MgZn2O3 [P3m1], -0.75% biaxial strain in the (0001) plane
functional: r2SCAN
lattice parameter a: 3.229 Å
c lattice constant: 15.63 Å
density ρ: 4.778 g/cm^3
mean nearest-neighbor separation: 1.966 Å
shortest Mg–neighbor distance in the first coordination shell: 1.953 Å
d_max from Mg to its first coordination shell: 1.974 Å

La2CH2 [I-4m2]
functional: PBEsol
enthalpy of formation: -0.10 eV per atom

ordered GaSe0.5S0.5 [P-6m2]
functional: LDA
volume: 22.2 Å3/atom

W4VSi10 [I4/mmm], biaxial ε_∥ = -1%, (100) plane
functional: PET-OMAD-S (machine-learned potential)
energy difference ΔE with respect to the unstrained lattice: 3.844 meV per atom
direction-averaged in-plane stress σ_ip (positive for tension): -4.766 GPa

ordered Sc0.25In0.5Ga0.25N [P3m1], pressurized to 2.5 GPa
functional: PBE
minimum optical phonon frequency ω_min at the Γ point (imaginary modes negative): 63.48 cm^-1

InB5N6 [P3m1]
functional: LDA
remark: doubtful: it includes the strain energy of another functional's geometry
enthalpy of formation: -0.83 eV per atom

luzonite-type In0.25Ga0.75P [P-43m]
functional: PET-OMAD-S (machine-learned potential)
volume: 21.4 Å3/atom

GeC, freestanding sheet, +1.6% uniaxial strain along the shortest lattice vector
functional: HSEsol
E_vac − E_CBM: 2.56 eV

3C-SiC [F-43m], +2.25% biaxial strain in the (110) plane
functional: PBE
remark: without LO-TO splitting
highest phonon wavenumber at q = 0 (without LO–TO splitting): 761 cm^-1
experiment: unstrained SiC (3C (zinc blende), F-43m): highest zone-centre phonon 797.5 cm⁻¹ (292 K, FTIR reflectance)

WVC2 [Pmm2], -2.25% biaxial strain in the (100) plane
functional: PBE
d_max from W to its first coordination shell: 2.166 Å
ε_⊥ (normal to the (100) plane): 0.943 %

InGa5Al2P8 [Cm]
functional: PET-OMat-S+D3(BJ) (machine-learned potential)
volume: 20.8 Å3/atom

VHfO4 [P2_1], biaxial ε_∥ = +2%, (010) plane
functional: PBE
lattice parameter a: 5.708 Å
b lattice parameter: 4.653 Å
c lattice constant: 5.746 Å
density ρ: 6.971 g/cm^3
mean nearest-neighbor separation: 1.912 Å
shortest V–neighbor distance in the first coordination shell: 1.797 Å